DFT results

At the MACE-MPA-0 (machine-learned potential) level, Zr4Ta4SiCN4 (space group C222, No. 21) shows an average volume per atom of 14 Å³/atom.
At the SevenNet-l3i5 (machine-learned potential) level, GdRuNiSi2 (space group I-4m2, No. 119) (+0.75% uniaxial strain along [001]) shows an average volume per atom of 16 Å³/atom.
According to r2SCAN, ordered RuGe0.25Si0.75 (space group R3, No. 146) (-1.5% uniaxial strain along [0001]) has an average volume per atom of 13 Å³/atom.
At the PBE level, mercurous oxide (Hg2O) (space group Pn-3m, No. 224) shows an average volume per atom of 25 Å³/atom.
According to r2SCAN, AgNiSn (space group I4/mmm, No. 139) has an average volume per atom of 17 Å³/atom.
At the non-SCC DFTB (tight binding) level, high tridymite (silicon dioxide) (-0.8% biaxial strain in the (10-10) plane) shows an average volume per atom of 16 Å³/atom. Experiment gives unstrained SiO2 (P63/mmc) a volume of 15.23 Å³/atom (diffraction).
At the MACE-MPA-0+D3(BJ) (machine-learned potential) level, sodium cobalt oxide (NaCoO2) (space group Pmmn, No. 59) (+1% uniaxial strain along [001]) shows an average volume per atom of 10 Å³/atom.
According to PET-OMat-S (machine-learned potential), HfZrNbN3 (space group P-3m1, No. 164) (P-3m1 order with 0% unlike pairs) has an average volume per atom of 12 Å³/atom.
According to optB88-vdW, zirconium monochloride (ZrCl) (space group R-3m, No. 166) has an average volume per atom of 23 Å³/atom. In the lab, ZrCl (R-3m) shows a volume of 22.37 Å³/atom (diffraction).
According to r2SCAN+D3(BJ), Al3PAs2 (space group P3m1, No. 156) (at 4 GPa) has an average volume per atom of 21 Å³/atom.
At the PBEsol level, ordered Sn0.5Ge0.25Si0.25 (space group I2_12_12_1, No. 24) shows an average volume per atom of 27 Å³/atom.
At the PBE+D3(BJ) level, B2 MgAg (at 12 GPa) shows an average volume per atom of 15 Å³/atom. Experimentally, MgAg (Pm-3m) at ambient pressure has a volume of 16.85 Å³/atom (diffraction).
According to SevenNet-0 (machine-learned potential), CoPt6Si (space group P4/mmm, No. 123) has an average volume per atom of 15 Å³/atom.
According to PET-MAD-S 1.6 (machine-learned potential), WC (space group P63mc) has an average volume per atom of 13 Å³/atom. Experimentally, WC (P-6m2) has a volume of 10.38 Å³/atom (300 K, diffraction).
According to SevenNet-l3i5 (machine-learned potential), Co5Cu3 (space group P-6m2, No. 187) (-2.4% biaxial strain in the (0001) plane) has an average volume per atom of 11 Å³/atom.
At the GFN1-xTB (tight binding) level, Ti3C2 MXene (space group P6_3/mmc, No. 194) (at 6 GPa) shows an average volume per atom of 12 Å³/atom.
According to PBEsol, CaGaN (space group P4/nmm, No. 129) (-0.8% biaxial strain in the (001) plane) has an average volume per atom of 15 Å³/atom. Experimentally, unstrained CaGaN (P4/nmm) has a volume of 16.05 Å³/atom (diffraction).
At the LDA level, trigonal lithium hexafluorozirconate shows an average volume per atom of 10 Å³/atom. As measured, Li2ZrF6 (P-31m) has a volume of 11.09 Å³/atom (diffraction).
According to MACE-MPA-0 (machine-learned potential), NaMnAs (space group P4/nmm, No. 129) has an average volume per atom of 19 Å³/atom. Measurements on NaMnAs (P4/nmm) find a volume of 20.87 Å³/atom (diffraction).
At the r2SCAN level, B20 PtAl (space group P2_13, No. 198) shows an average volume per atom of 15 Å³/atom.
At the r2SCAN level, TaAu7 (space group Im-3m, No. 229) shows an average volume per atom of 18 Å³/atom.
According to PBE, Pb2SbVO6 (space group Amm2, No. 38) (+2.25% biaxial strain in the (100) plane) has an average volume per atom of 20 Å³/atom.
At the PET-OMat-S (machine-learned potential) level, potassium sulphide (K2S) (space group Fm-3m, No. 225) shows an average volume per atom of 35 Å³/atom. Measurements on K2S (Fm-3m) find a volume of 33.65 Å³/atom (diffraction).
At the PBEsol level, ordered Ga1.5Al0.5BN3 (space group Cm, No. 8) shows an average volume per atom of 9 Å³/atom.
At the rVV10 level, AlB3N4 (space group Amm2, No. 38) (at 2 GPa) shows an average volume per atom of 10 Å³/atom.
At the PBEsol level, ScInAl2O6 (space group R3, No. 146) (-1% biaxial strain in the (0001) plane) shows an average volume per atom of 10 Å³/atom.
According to PBEsol, ordered SnS0.4Se0.4Te0.2 (space group Imm2, No. 44) (-1.5% biaxial strain in the (010) plane) has an average volume per atom of 26 Å³/atom.
At the PBE level, YGaAl2O6 (space group R32, No. 155) shows an average volume per atom of 10 Å³/atom.
At the PBEsol level, FePdB2 (space group Amm2) shows an average volume per atom of 9 Å³/atom.
According to PET-OMat-S (machine-learned potential), AsGa2AlN4 (space group P-4m2, No. 115) (at 3 GPa) has an average volume per atom of 12 Å³/atom.
At the PET-OMat-S (machine-learned potential) level, Sr2FeTeO6 (space group Fm-3m, No. 225) shows an average volume per atom of 13 Å³/atom.
According to PBEsol, YCuOS (space group Pmm2, No. 25) has an average volume per atom of 17 Å³/atom.